DFT results

## BaLaZnIn3 (P3m1)
PBEsol results
volume: 28.6 Å³/atom

## Ba2SrAs2 (P-3m1)
LDA results
ΔEf: -1.10 eV/atom

## CdHg3SeTe3 (Amm2)
PBEsol results
remark: without LO-TO splitting
highest phonon wavenumber at q = 0 (without LO–TO splitting): 158 cm^-1

## ordered ZnS₀.₅Te₀.₅ (No. 160)
HSE06 results
density: 4.955 g/cm3
avg. NN distance rNN: 2.449 Å
unit-cell edge length a: 4.098 Å
lattice constant c: 40.16 Å
average Zn-site bond length (4 nearest neighbors): 2.514 Å

## Ca₄PBr₅ (No. 12)
HSE06 results
ΔEf: -2.08 eV/atom

## Ir₄Ga₃Si (No. 123)
LDA results
ΔEf: -0.44 eV/atom

## HfWB₂ (No. 38)
optB88-vdW results
calculated band gap: 0.00 eV

## NbMo₂Pt (No. 40)
HSE06 results
remark: doubtful: it includes the strain energy of another functional's geometry
ΔEf: -0.22 eV/atom

## NbWCr₂ (No. 225)
r2SCAN results
incompressibility: 260 GPa

## MgH2 (Pnma)
r2SCAN results
density: 1.804 g/cm3
avg. NN distance rNN: 1.978 Å
unit-cell edge length a: 5.225 Å
b lattice parameter: 3.108 Å
lattice constant c: 5.967 Å
average Mg-site bond length (9 nearest neighbors): 2.117 Å
observed: MgH2 (P42/mnm): density 1.45 g/cm³

## ordered Cd₀.₄Hg₀.₂Mg₀.₄S (No. 160)
optB86b-vdW results
remark: doubtful: it includes the strain energy of another functional's geometry
ΔEf: -0.94 eV/atom

## Heusler TiCo₂Al, under biaxial strain of +1.2% in the (001) plane
SevenNet-0 (machine-learned potential) results
strain energy: 1.280 meV atom⁻¹
mean in-plane stress σ∥ (positive = tensile): 1.428 GPa

## MgCd5S2Te4 (P3m1), at 1.5 GPa
HISS results
remark: without LO-TO splitting
highest phonon wavenumber at q = 0 (without LO–TO splitting): 384 cm^-1

## Ga₅As₃Se₃ (No. 25), using the Ga₅P₃Se₃ cell parameters
HSE06 results
calculated smallest direct gap: 1.695 eV
observed: unstrained Ga2.5As1.5Se1.5 (alloy, sphalerite, F-43m): band gap 1.6 eV (conductivity and Hall vs temperature)

## NiIn₂ (No. 225)
HSE06 results
remark: doubtful
density of states N(E) averaged over approximately EF ± 0.4 eV: 0.318 states/eV per atom

## Sr₂LaTaO₆ (No. 12)
r2SCAN results
ΔEf: -3.36 eV/atom

## CdZn₅S₄Se₂ (No. 156), +3.38% shear, axes [11-20] and [1-100]
r2SCAN results
min. optical phonon freq. at Γ (imag. as negative): 28.94 cm^-1

## Ca₄H₆BrCl (No. 12)
BEEF-vdW results
incompressibility: 40 GPa

## LaBrI₂ (No. 63), under biaxial strain of -3% in the (010) plane
HSE06+D3 results
calculated band gap: 3.02 eV

## Ga2BP3 (Cmc21), -0.75% uniaxial strain along [010]
LDA results
calculated band gap: 1.07 eV

## AsSeCl (P3m1)
PET-MAD-S 1.6+D3(BJ) (machine-learned potential) results
Hill-averaged shear modulus GH: 19.30 GPa
VRH-averaged elastic modulus E: 47.59 GPa
second-order elastic constant C11: 80.21 GPa
second-order elastic constant C12: 21.87 GPa
second-order elastic constant C13: 12.13 GPa
second-order elastic constant C33: 36.78 GPa

## Zr2Ti4CuAgN2 (I4/mmm)
PET-MAD-S 1.6 (machine-learned potential) results
remark: doubtful: the cell and its end members may not have kept one structure
mixing energy relative to ZrTi₂AgN and ZrTi₂CuN in the P4/mmm structure: 4.307 meV atom⁻¹

## zinc-blende BeO, under biaxial strain of +3% in the (001) plane
DD-r2SCANH results
calculated band gap: 10.09 eV
observed: unstrained BeO (P63mc): band gap 10.6 eV

## ZrTiFeAl₃ (No. 160)
PBEsol+SOC results
magnetization M: 0.26 Bohr magnetons per atom

## Ag₂BiGaSe₄ (No. 82), using the Ag₂InGaSe₄ cell parameters
HSE06 results
calculated band gap: 1.79 eV

## CaB₂Se₄ (No. 66)
N12 results
volume: 20.5 Å³/atom

## CaNi2AgZn2 (P-3m1)
WC results
calculated band gap: 0.00 eV

## CaO (No. 194)
AFQMC results
cohesive energy: 5.360 eV/atom
observed: CaO (Fm-3m): cohesive energy 1061 kJ/mol

## Sc₃ZnGa₂ (No. 123)
HSE06 results
volume: 18.7 Å³/atom

## ScPt2Ga (P63/mmc)
r2SCAN results
intrinsic resistivity at 300 K: 27.1 μΩ·cm

## ordered Cs₀.₅Rb₀.₅AuBrF₂ (No. 8)
PET-MAD-S 1.6 (machine-learned potential) results
ΔEf: -1.66 eV/atom

## CrB-type ZrSi
r2SCAN results
unit-cell edge length a: 3.770 Å
b lattice parameter: 9.945 Å
lattice constant c: 3.759 Å
density: 5.623 g/cm3
avg. NN distance rNN: 2.590 Å
shortest Zr–neighbor distance in the first coordination shell: 2.745 Å
observed: a = 3.752, b = 9.9, c = 3.749 Å (powder, Debye-Scherrer X-ray diffraction, on the paper's own axes); ZrSi (B27 orthorhombic, Pnma): density 5.56 g/cm³